W2S2SeTe, sheet | PBEsol | theoretical E_gap: 1.47 eV
C₁₈H₁₆N₂O₄ [No. 2] | r²SCAN | theoretical E_gap: 2.81 eV
CaZnSi [No. 194], -1.5% biaxial strain in the (0001) plane | HSE06 | theoretical E_gap: 0.00 eV
Rb₂Ag₂HfSe₄ [No. 21] | TPSSh | theoretical E_gap: 2.34 eV
Ru₄CoCu₃Al₈ [No. 38] | r²SCAN | theoretical E_gap: 0.00 eV
WRuNiSi₃ [No. 160] | PBEsol+DMFT | theoretical E_gap: 0.00 eV
double perovskite strontium nickel tungstate [No. 87], +2% uniaxial strain along [001] | LDA+U | theoretical E_gap: 2.78 eV [observed: unstrained Sr2NiWO6 (I4/m): band gap = 3.17 eV (powder, diffuse reflectance)]
ZnTl₂CdF₆ [No. 123], at 3 GPa | RS-DDH (remark: doubtful: the step to a band edge, which was taken from another method's bands, may not hold here) | theoretical E_gap: 5.92 eV
chalcopyrite AgInSe2 [I-42d], +0.5% biaxial strain in the (110) plane | r²SCAN | theoretical E_gap: 0.37 eV [observed: unstrained AgInSe2 (chalcopyrite, I-42d): band gap = 1.2 eV (direct)]
Zn₃Al₂O₆ [No. 160] | PBEsol | theoretical E_gap: 1.65 eV
La3In4Ge2 [C2/m], +3% biaxial strain in the (001) plane | r²SCAN | theoretical E_gap: 0.00 eV
In₇GaSe₅S₃ [No. 156] | r2SCANh | theoretical E_gap: 1.28 eV